Calculated properties

crystal; space group; system; measured; theory; remark; theoretical min. direct gap [eV]
tetragonal LaOF; -; -; -; HSE06@PBE; -; 7.240
trigonal CdHgZn2S4; No. 156; -3% biaxial strain in the (0001) plane; -; r²SCAN; -; 0.841
tetragonal Bi2O2S; No. 139; -; -; GGA-PBEsol; -; 1.538
TlSe-type TlInS2; No. 140; -; TlInS2 (monoclinic layered, C2/c): smallest direct gap 2.28 eV (300 K, optical measurements); GW (G0W0 from PBEsol); -; 1.632
cubic SrTiO3; No. 221; +2% biaxial strain in the (001) plane; unstrained SrTiO3 (perovskite, Pm-3m): smallest direct gap 3.75 eV (ellipsometry); GW (G0W0 from PBE); -; 3.541
Mg3Sb2; P-3m1; +0.5% biaxial strain in the (11-20) plane; -; DFT-LDA; doubtful: the gap is so narrow that the bands may be crossed or inverted; 0.968
orthorhombic Pt3ZnO6; No. 65; +1% uniaxial strain along [100]; -; revTPSS; -; 0.358
TlBr; -; atomically thin sheet, +3.2% biaxial strain in its plane; -; revPBE; -; 3.268